Calculated properties

r2SCAN predicts that lithium palladium gallium hydride (LiPdGaH6) (P-31c, no. 163) has a volume of 8 Å³/atom.
PBE gives magnesium mercury cobalt oxide (Mg2HgCo3O6) (P3m1, no. 156) a volume of 11 Å³/atom.
PBE predicts that Ba2SbTaS6 (R-3, no. 148) has a volume of 26 Å³/atom.
GFN1-xTB (tight binding) predicts that spinel CdGa2O4 (uniaxial strain ε = -2% along [110]) has a volume of 12 Å³/atom.
PET-OMat-S+D3(BJ) (machine-learned potential) gives lithium phosphide (Li2P3) (C2/m, no. 12) (P = 4.5 GPa) a volume of 16 Å³/atom.
PBE gives gallium aluminum nitride (GaAl2N3) (P3m1, no. 156) (under biaxial strain of -3% in the (0001) plane) a volume of 11 Å³/atom.
Experiment gives NbSi2 (P6422) a volume of 14.60 Å³/atom (diffraction). PBEsol gives hexagonal NbSi2 a volume of 14 Å³/atom.
LDA predicts that Mg2AsBr (R-3m) (+0.5% biaxial strain in the (10-10) plane) (remark: doubtful) has a volume of 22 Å³/atom.
MACE-MPA-0 (machine-learned potential) predicts that tungsten vanadium nitride (WVN2) (P4/mmm, no. 123) has a volume of 9 Å³/atom.
In experiments on unstrained AlN (P63mc), the volume is 10.43 Å³/atom (diffraction). PBE predicts that wurtzite AlN (P63mc) (-2% biaxial strain in the (0001) plane) has a volume of 10 Å³/atom.
When TiNi (P21/m) is measured, the volume is 13.70 Å³/atom (diffraction). PBEsol gives TiNi intermetallic (P-6m2, no. 187) a volume of 13 Å³/atom.
When LuH2 (Fm-3m) is measured, the volume is 10.62 Å³/atom (diffraction). PBEsol gives fluorite-type LuH2 (Fm-3m, no. 225) a volume of 10 Å³/atom.
LDA predicts that ordered Sn0.6Ge0.4 (P4/mbm, no. 127) has a volume of 23 Å³/atom.
PBE predicts that sodium tantalum niobium oxide (Na2TaNbO6) (R3, no. 146) (uniaxial strain ε = -0.75% along [0001]) has a volume of 12 Å³/atom.
PBEsol gives ordered InAs0.4Sb0.6 (R3m, no. 160) a volume of 33 Å³/atom.
GFN1-xTB (tight binding) gives zirconium titanium nitride (ZrTi5N6) (C2/m, no. 12) a volume of 9 Å³/atom.